First-principles data

PBEsol predicts that Zn4STe3 (Cm) has a V/N of 25.5 Å³ per atom.

r²SCAN+SOC predicts that AgAuIn2 (P4/mmm) (at 10 GPa) has a V/N of 18.6 Å³ per atom.

optB88-vdW predicts that AuCuInGaSe4 (I-4) has a V/N of 25.7 Å³ per atom.

PBEsol gives CdZn2SeTe2 (I-4m2) a V/N of 27.9 Å³ per atom.

SevenNet-0 (machine-learned potential) gives Y2CO (R-3m) a V/N of 15.6 Å³ per atom.

MACE-MPA-0 (machine-learned potential) predicts that ordered Hf0.5Zr0.5V5 (C2/m) (-0.8% biaxial strain in the (001) plane) has a V/N of 14.9 Å³ per atom.

SCAN predicts that BaAgSb (P-6m2) has a V/N of 31.5 Å³ per atom. When BaAgSb (P63/mmc) is measured, the volume is 30.99 Å³/atom (diffraction).

PBEsol gives NaCl-type scandium monoselenide (-2% biaxial strain in the (001) plane) a V/N of 18.9 Å³ per atom. Measurements on unstrained ScSe (Fm-3m) find a volume of 20.09 Å³/atom (diffraction).

revTPSS predicts that half-Heusler LiAlSn (F-43m) has a V/N of 22.0 Å³ per atom.

PBEsol predicts that Hg6MgS2Se5 (R3m) has a V/N of 27.4 Å³ per atom.

r2SCAN predicts that zinc-blende mercuric selenide has a V/N of 29.6 Å³ per atom. As measured, it has a volume of 27.98 Å³/atom (diffraction).

HSE06 gives LiO (lithium peroxide) (Immm) a V/N of 8.5 Å³ per atom. As measured, LiO (P63/mmc) has a volume of 8.47 Å³/atom (diffraction).